InGaP2(11-20) surface (P3m1, #156), 8.1 Å slab by PBEsol -> calculated smallest direct gap 1.638 eV [measured: bulk InGaP2 (alloy, F-43m): band gap = 1.9 eV (295 K)]
anhydrite (calcium sulphate) (Cmcm, #63), (001) facet, 14.0 Å slab by HSE06 -> calculated smallest direct gap 7.851 eV
zinc-blende aluminium phosphide(110) surface, 5.8 Å slab by HSEsol -> calculated smallest direct gap 1.227 eV [measured: bulk AlP (F-43m): smallest direct gap = 3.6 eV (298 K, at zone centre)]
In2GaAl2P5 (R3m, #160) by r²SCAN0 -> calculated smallest direct gap 2.883 eV